Within r²SCAN, Ca2 O6 Ru1 Sb1 [P2₁/c] is found to have a principal EFG component Vzz at the Ca site of -2.46 ×10²¹ V/m², a (Vxx − Vyy)/Vzz at the Ca site of 0.16, a modulus of the calcium nuclear quadrupole coupling e²Qq/h of 2.42 MHz, a highest ν_NQR(Ca) of 0.518 MHz, a principal EFG component Vzz at the Ru site of -17.1 ×10²¹ V/m² and a (Vxx − Vyy)/Vzz at the Ru site of 0.55.
Within r2SCAN+rVV10, C4H10Cu2I2N2 [C2/c] is found to have a mean atomic volume of 11.4 A^3/atom. Experimentally, it has a volume of 12.18 Å³/atom (293 K, diffraction).
Hf2Se3 [P21/m] was studied in HSE, where its calculated band gap with SOC equals 0.00 eV.
Within r²SCAN, Nb5 Si4 [P6₃/mcm] is found to have an average QTAIM atomic volume of Nb of 14.5 Å³ and an average QTAIM atomic volume of Si of 17.2 Å³.